* tetragonal Sr4As2O [I4/mmm], (100) slab, 12.2 Å film: DFT (PBE) work function φ 2.82 eV
* hexagonal CuSc2GeN4 [P-6m2], (11-20) slab, 8.5 Å film: DFT (PBE) work function φ 3.91 eV
* Sn2Pt, thin film exposing the (111) face, about 11 Å thick, with In for the outermost Sn: DFT (PBEsol) work function φ 4.21 eV
* AgTh2, thin film exposing the (101) face, about 9 Å thick: DFT (PBEsol) work function φ 3.42 eV
* monoclinic CrMoW2N4 [Cm], (010) slab, 4.2 Å film: DFT (PBEsol) work function φ 4.35 eV
* TiCl3, lead on the titanium site in a sheet, 1 in 8: DFT (PBE) work function φ 5.37 eV
* IrRuSi2, thin film exposing the (110) face, about 15 Å thick: DFT (PBEsol) work function φ 4.90 eV
* hexagonal PbTaSe2 [P-6m2], (11-20) slab, 6.8 Å film: PW91 work function φ 4.27 eV
* 1T-TaS2, atomically thin sheet, 4 layers: r2SCAN+D3(BJ) work function φ 5.13 eV; vs lab value: TaS2 (P-3m1): work function = 5.2 eV
* rhombohedral VNb2HfC4 [R3m], (11-20) slab, 7.9 Å film: r2SCAN meta-GGA work function φ 3.69 eV
* B11 ZrAg [P4/nmm], (001) surface, 6.5 Å film: DFT (PBEsol) work function φ 4.02 eV
* orthorhombic FeB [Pnma], (001) slab, 5.9 Å film: DFT (PBEsol) work function φ 4.83 eV; vs lab value: FeB (Pnma): work function = 3.6 eV
* HfVO4 [Cmmm], (010) surface, 13.3 Å film: DFT (PBE) work function φ 5.15 eV
* orthorhombic TiHf2CN2 [Imm2], (010) slab, 6.8 Å film: r2SCAN meta-GGA work function φ 2.67 eV
* TaN, thin film exposing the (10-10) face, about 8 Å thick, with W for the outermost Ta: DFT (PBEsol) work function φ 4.60 eV
* rhombohedral TiWC2 [R-3m], (11-20) slab, 4.6 Å film: DFT (PBEsol) work function φ 4.32 eV